Computed values

When the Mo2TaCN2(11-20) surface [P-6m2] (t_film = 8.7 Å) is calculated with DFT (PBEsol), the work function is 4.5 eV.
When Au5Sc [P-62m] is calculated with HISS, the calculated band gap is 0.0 eV.
We ran DFT (r2SCAN) on a neutral Li vacancy in RbLiCdS2 [C2/m] (30-atom cell, from the pure elements) and found that its formation energy is 3.6 eV.
We ran MS-B86bl on PdTeI2 [P2_1/m] and found that its density of states within about 0.4 eV of the Fermi level is 0.184 states/eV per atom.
We ran mBEEF on hafnium substituting for scandium (Hf_Sc) (16-fold site) in Pt7Sc3Si4 [P-1] (1 in every 6 substituted) and found that its density of states within about 0.4 eV of the Fermi level is 0.453 states/eV per atom.
We ran DFT (PBEsol) on the WYO4(010) surface [C2/c] (t_film = 5.5 Å) and found that its surface energy is 0.8 J/m2.
We ran r²SCAN+D3(BJ)-ATM on the BiSrO2Br(010) surface [P2_1/m] (t_film = 6.4 Å) (remark: doubtful: the cell's symmetry or starting geometry may have kept it from a lower structure) and found that its electron affinity is 1.8 eV.
We ran SCAN+rVV10 on the Au6GeBi2(0001) surface [P-3m1] (t_film = 11.6 Å) and found that its density of states within about 0.2 eV of the Fermi level is 0.366 states/eV per atom.
We ran DFT (PBEsol) on Sc2InN3 [P4/nmm] and found that its formation energy is -1.3 eV/atom.
When the AuSc3O6(100) surface [P-1] (t_film = 12.7 Å) is calculated with hybrid DFT (HSE06), the calculated smallest direct gap is 3.775 eV.
We ran DFT (LDA) on the CdS(11-20) surface [R3m] (t_film = 8.2 Å) and found that its ionization potential is 6.1 eV. Experiment gives CdS (P63mc) an ionisation energy of 7.21 eV.
We ran DFT (PBEsol) on Li substituting for Zn in Zr5ZnSb3 [P63/mcm] (1 in 4) and found that its substitution energy is 1.1 eV.
When a neutral C vacancy in V4C2Si [Cmcm] (42-atom cell, from the pure elements) is calculated with DFT (PBEsol), the formation energy is 1.8 eV.
When arsenic substituting for selenium (As_Se) in ordered PbSe0.5Te0.5 [R3m] (1 in every 7 substituted) is calculated with SevenNet-0 (machine-learned potential), the substitution energy is 1.2 eV.
When a neutral Te-on-W antisite in W2TiMoTe8 [P1] (24-atom cell) is calculated with r²SCAN+rVV10, the density of states within about 0.4 eV of the Fermi level is 0.561 states/eV per atom.
When Mn2YSi [R3m] is calculated with MACE-MPA-0 (machine-learned potential), the elastic constant C44 is 54.85 GPa, the Poisson's ratio (Hill average) is 0.264, the longitudinal speed of sound in a polycrystal is 5.752 km/s, the transverse speed of sound in a polycrystal is 3.258 km/s and the elastic Debye temperature is 417.9 K.
When the WNbHfC3(11-20) surface [P3m1] (t_film = 4.7 Å) is calculated with vdW-DF2, the work function is 4.5 eV.
When zinc substituting for indium (Zn_In) (site 3 of 3) in ordered InP0.6As0.4 [C2] (1 in every 20 substituted) is calculated with DFT (r2SCAN), the calculated widest gap near the Fermi level is 0.705 eV and the calculated gap between filled and empty levels is 0.000 eV. Experiment gives InP0.6As0.4 (alloy, F-43m) a band gap of 0.93 eV (film, 4 K, photoluminescence).
When a (110)-cut slab of ZnIrMnTi (roughly 8 angstroms thick) is calculated with DFT (PBEsol), the magnetic moment is 0.6 μB/atom.
When iron substituting for ruthenium (Fe_Ru) in RuI3 [P6_3/mcm] (1 in every 6 substituted) is calculated with DFT (r2SCAN), the spin polarisation near the Fermi level is 18.36 %, the net spin moment of the cell is 2.112 μB and the largest spin moment on one atom is 3.742 μB.
When ZnNi2Y [Pmma] is calculated with MACE-MPA-0 (machine-learned potential), the shear modulus (Hill average) is 42.23 GPa, the Young's modulus (Hill average) is 109.8 GPa and the Poisson's ratio (Hill average) is 0.300.
When a neutral molybdenum vacancy (V_Mo) (site 3 of 3) in SnMo3S6Se2 [P3m1] (simulation box of 36 atoms) is calculated with DFT (LDA), the density of states within about 0.4 eV of the Fermi level is 0.278 states/eV per atom.
We ran DFT (r2SCAN) on a (010)-cut slab of Pd5Fe (about 11 Å thick, with copper in place of the outermost palladium) and found that its work function is 4.2 eV.
We ran TASK on a sheet of In2TeS and found that its calculated widest gap near the Fermi level is 1.930 eV and its calculated gap between filled and empty levels is 1.930 eV.